Calculated properties

- orthorhombic MgGeN2, point defect Cd_Ge, substitution level 1/8: GW (G0W0 from r²SCAN) calculated largest gap near EF 2.374 eV, calculated energy separation between the highest filled and lowest empty states 0.769 eV; vs experimental value: MgGeN2 (Pna21): band gap = 4.28 eV (film, optical transmittance)